When infinite-layer LaNiO$_2$ is calculated with r2SCAN, the unit cell dimension a is 3.946 Å and the c is 3.376 Å. When it is measured, a = 3.958, c = 3.363 Å (infinite-layer tetragonal, 300 K, powder XRD).

We ran r2SCAN on the N$_{S}$ defect in Hf$_2$CS in R3m (11.1% N doping) and found that its unit cell dimension a is 3.349 Å, its c is 18.03 Å, its mean dopant–neighbour distance over the 6 closest atoms is 2.526 Å and its relative change in volume per atom is -1.708 %.

When SnSi$_4$ in I-4m2 is calculated with r2SCAN, the unit cell dimension a is 3.996 Å and the c is 28.43 Å.

When La5As4S in Fmmm is calculated with r2SCAN, the unit cell dimension a is 6.142 Å, the lattice parameter b is 6.144 Å and the c is 30.70 Å.

When Se substituting for S in Mg4STe3 in Pmn21 (1 in 4) is calculated with r2SCAN, the unit cell dimension a is 8.895 Å, the lattice parameter b is 7.700 Å, the c is 7.221 Å, the mean dopant–neighbour distance over the 4 closest atoms is 2.580 Å and the relative change in volume per atom is 0.908 %.

We ran r2SCAN+D3(BJ) on Zn substituting for B (site 1 of 3) in AlBN2 in Imm2 (25% Zn) and found that its unit cell dimension a is 2.714 Å, its lattice parameter b is 23.90 Å, its c is 4.969 Å, its mean dopant–neighbour distance over the 3 closest atoms is 1.797 Å and its relative change in volume per atom is 6.168 %.

We ran r2SCAN on Nb$_4$Sn$_3$ in I4/mmm and found that its unit cell dimension a is 3.605 Å and its c is 21.13 Å.

When MgZn5Se4Te2 in P31m is calculated with r2SCAN, the unit cell dimension a is 7.172 Å and the c is 6.804 Å.